When hcp Cu [P63/mmc] is calculated with DFT (PBE), the density of states within about 0.4 eV of the Fermi level is 0.286 states/eV per atom.
When a free-standing 2D crystal of ScAlSTe2 is calculated with DFT (PBEsol), the density of states within about 0.4 eV of the Fermi level is 0.216 states/eV per atom.
We ran DFT (PBE) on HfZr3N4 [Pmmm] and found that its density of states within about 0.4 eV of the Fermi level is 0.321 states/eV per atom.
We ran DFT (PBEsol) on a gallium-on-lithium substitution in LiCd [Fd-3m] (substitution level 1/16) and found that its density of states within about 0.4 eV of the Fermi level is 0.301 states/eV per atom.
When a neutral Hf-on-Zr antisite in HfZr2Ti2N5 [C2/m] (30-atom cell) is calculated with DFT (PBEsol), the density of states within about 0.4 eV of the Fermi level is 0.372 states/eV per atom.
We ran DFT (r2SCAN) on a tin-on-tantalum substitution (site 2 of 2) in Ta3NbC4 [Cmmm] (substitution level 1/12) and found that its density of states within about 0.4 eV of the Fermi level is 0.312 states/eV per atom.
When L10 NiFe is calculated with DFT (PBE), the density of states within about 0.4 eV of the Fermi level is 0.765 states/eV per atom, the spin polarisation near the Fermi level is -40.50 % and the largest spin moment on one atom is 2.635 μB. Experiment gives NiFe (alloy, Fm-3m) an ordered moment of 2.6 μB (for Fe, neutron diffuse scattering).
When Fe substituting for Si (site 6 of 7) in SnSi7C6Ge2 [Pm] (7.14% Fe) is calculated with r²SCAN+rVV10, the density of states within about 0.4 eV of the Fermi level is 0.101 states/eV per atom and the spin polarisation near the Fermi level is -6.99 %.
We ran DFT (PBEsol) on a neutral vacancy on the iridium sublattice in RuIr [P4/mmm] (32 atoms per supercell) and found that its density of states within about 0.4 eV of the Fermi level is 0.998 states/eV per atom.
When a free-standing 2D crystal of Ta4Se5S3 is calculated with DFT (PBEsol), the density of states within about 0.4 eV of the Fermi level is 0.581 states/eV per atom.
When PdCd2Al [Pm] is calculated with DFT (PBE), the density of states within about 0.4 eV of the Fermi level is 0.328 states/eV per atom.
When TaSiC2 [P3m1] is calculated with SCAN, the density of states within about 0.4 eV of the Fermi level is 0.225 states/eV per atom.